At the vdW-DF-cx level, W3TaS7Te in Cm, #8 shows a mean atomic volume of 19.0 A^3/atom.
According to PBE+D3(BJ), Mo3WS6Se2 in Cm, #8 (6 GPa) has a mean atomic volume of 16.5 A^3/atom.
In the lab, unstrained CuAl (C2/m) shows a volume of 14.03 Å³/atom (diffraction). At the MACE-MPA-0 (machine-learned potential) level, CuAl in R-3m, #166 (-3% isotropic strain within the (0001) plane) shows a mean atomic volume of 13.1 A^3/atom.
At the GGA-PBEsol level, Al2AsP in P3m1, #156 (+3% isotropic strain within the (10-10) plane) shows a mean atomic volume of 22.6 A^3/atom.
At the r²SCAN level, Sn3Ge3As8 in R3, #146 (under uniaxial strain of -1% in the [0001] direction) shows a mean atomic volume of 25.3 A^3/atom.
According to GGA-PBE, Ga2InP3 in Cmc2_1, #36 (under uniaxial strain of +2% in the [100] direction) has a mean atomic volume of 22.8 A^3/atom.
In experiments on ScCuO2 (P63/mmc) at ambient pressure, the volume is 12.77 Å³/atom (50 K, diffraction). According to r²SCAN, ScCuO2 in P-6m2, #187 (7.5 GPa) has a mean atomic volume of 11.7 A^3/atom.
At the LDA level, VTiSiGe in Pm, #6 (+1.6% isotropic strain within the (010) plane) shows a mean atomic volume of 14.0 A^3/atom.
According to rev-vdW-DF2, Cd3SnSe2Te2 in P4mm, #99 has a mean atomic volume of 26.6 A^3/atom.
According to GGA-PBE, Si2CGe in P3m1, #156 (under uniaxial strain of -2.25% in the [0001] direction) has a mean atomic volume of 15.3 A^3/atom.
When unstrained MgSO4 (Cmcm) is measured, the volume is 10.96 Å³/atom (4 K, diffraction). According to r²SCAN, α-MgSO4 (under uniaxial strain of -1.5% in the [010] direction) has a mean atomic volume of 10.8 A^3/atom.
Experimentally, Bi2Te3 (R-3m) has a volume of 33.87 Å³/atom (diffraction). At the LDA level, rhombohedral Bi2Te3 in R-3m, #166 shows a mean atomic volume of 33.2 A^3/atom.
According to GGA-PBEsol, HgCd5S5Se in P3m1, #156 has a mean atomic volume of 25.5 A^3/atom.
At the PW91 level, HgMg3S3Se in P3m1 shows a mean atomic volume of 24.8 A^3/atom.
At the PBE+D3(BJ) level, AlBaGe in P-6m2, #187 (+0.75% isotropic strain within the (0001) plane) shows a mean atomic volume of 28.0 A^3/atom.
In the lab, Ta (Im-3m) at ambient pressure shows a volume of 18.01 Å³/atom (diffraction). At the PET-OMat-S (machine-learned potential) level, Ta in Im-3m, #229 (1.5 GPa) shows a mean atomic volume of 18.1 A^3/atom.